Volume: calculated and measured

ZnC6O3NH14Cl (P-1)
- calculated, r²SCAN+rVV10: 8.55 Å³/atom
- lab: 8.90 Å³/atom (150 K, diffraction)

AgReO4 (I41/a)
- calculated, PBE: 15.06 Å³/atom
- calculated, WC: 13.54 Å³/atom
- calculated, PBEsol: 13.45 Å³/atom
- calculated, SevenNet-l3i5 (machine-learned potential): 15.15 Å³/atom
- calculated, r²SCAN+rVV10: 13.46 Å³/atom
- calculated, HSE06: 14.89 Å³/atom
- calculated, PET-MAD-S 1.6 (machine-learned potential): 13.97 Å³/atom
- calculated, r2SCAN: 13.89 Å³/atom
- lab: 14.18 Å³/atom (297 K, diffraction)

C3H7NO2 (Pna21)
- calculated, r²SCAN+rVV10: 7.7 Å³/atom
- lab: 8.13 Å³/atom (293 K, diffraction)
- lab: 8.12 Å³/atom (293 K, diffraction)

Co2V2O5(SeO3)2 (P21/m)
- calculated, r²SCAN+U: 13.05 Å³/atom
- lab: 13.02 Å³/atom (292 K, diffraction)

BaTiOF4 (Pbcm)
- calculated, r2SCAN: 13.99 Å³/atom
- calculated, HSE06: 14.31 Å³/atom
- lab: 14.02 Å³/atom (diffraction)

Gd2Co17 (R-3m)
- calculated, r2SCAN: 12.63 Å³/atom
- lab: 13.01 Å³/atom (diffraction)

vacancy-ordered double perovskite Cs2TiCl6
- calculated, r2SCAN: 30.6 Å³/atom
- calculated, BEEF-vdW: 33.36 Å³/atom
- calculated, PET-OMat-S+D3(BJ) (machine-learned potential): 30.03 Å³/atom
- calculated, PBEsol: 29.28 Å³/atom
- calculated, PET-MAD-S 1.6+D3(BJ) (machine-learned potential): 29.22 Å³/atom
- calculated, PBE: 33.06 Å³/atom
- calculated, LDA: 26.39 Å³/atom
- calculated, PET-OMat-S (machine-learned potential): 32.89 Å³/atom
- lab: 29.64 Å³/atom (diffraction)

CaCO3 (Pnma)
- calculated, SevenNet-0+D3(BJ) (machine-learned potential): 12.55 Å³/atom
- calculated, SevenNet-l3i5 (machine-learned potential): 12.9 Å³/atom
- calculated, PBE: 12.91 Å³/atom
- calculated, PET-OMat-S (machine-learned potential): 12.9 Å³/atom
- calculated, r2SCAN: 12.49 Å³/atom
- calculated, MACE-MPA-0 (machine-learned potential): 12.83 Å³/atom
- calculated, PET-OMAD-S (machine-learned potential): 12.3 Å³/atom
- calculated, PBEsol: 12.3 Å³/atom
- lab: 11.35 Å³/atom (diffraction)
- lab: 11.35 Å³/atom (diffraction)
- lab: 11.35 Å³/atom (diffraction)

Cd5(BO3)3F (Cm)
- calculated, r²SCANh: 11.93 Å³/atom
- calculated, r2SCAN: 12.01 Å³/atom
- lab: 12.13 Å³/atom (293 K, diffraction)

C8H9BrN2O (P21)
- calculated, r²SCAN+rVV10: 9.83 Å³/atom
- lab: 10.52 Å³/atom (296 K, diffraction)

Mn2Hg5 (P4/mbm)
- calculated, MACE-MPA-0 (machine-learned potential): 22.03 Å³/atom
- calculated, r2SCAN: 20.94 Å³/atom
- calculated, PBEsol: 19.61 Å³/atom
- lab: 20.39 Å³/atom (diffraction)

RbCa2Ta3O10 (P4/mmm)
- calculated, r²SCAN+rVV10: 14.21 Å³/atom
- calculated, r2SCAN: 14.38 Å³/atom
- calculated, PBE: 14.83 Å³/atom
- calculated, HSE06: 14.45 Å³/atom
- lab: 13.99 Å³/atom (diffraction)